TiIrGe (space group P-6m2), -1.5% uniaxial strain along [0001] by DFT (r2SCAN) => volume 14.8 Å³ per atom
Tl2HfBr2I4 (space group #12) by PET-OMat-S (machine-learned potential) => volume 42.0 Å³ per atom
CrAu4 (space group #12) by HSEsol => volume 16.7 Å³ per atom
CuTaO3 (space group #148) by DFT (r2SCAN) => volume 11.6 Å³ per atom
Sr4Mn4Sn3Ge (space group #107) by DFT (r2SCAN) (remark: not the ground state; doubtful) => volume 27.7 Å³ per atom
CsRbO2 (space group Imm2) by MS-PBEl => volume 26.4 Å³ per atom
L12 VPt3, -1.5% uniaxial strain along [001] by CHGNet 0.3.0 (machine-learned potential) => volume 15.0 Å³ per atom [expt.: unstrained VPt3 (Pm-3m): volume 14.59 Å³/atom (diffraction)]
ordered Zr0.5Ti0.5S3 (space group #6) by DFT (LDA) => volume 18.5 Å³ per atom
BaSnTe2 (space group R-3m) by DFT (r2SCAN) => volume 38.3 Å³ per atom
In2GaAlO6 (space group #187) by PET-OMAD-S (machine-learned potential) => volume 11.3 Å³ per atom
Cd2Zn3S2Te3 (space group #160), at 1.5 GPa by r2SCAN+SOC => volume 26.5 Å³ per atom
La2Zn3NiAl2 (space group P3m1) by DFT (PBEsol) => volume 20.0 Å³ per atom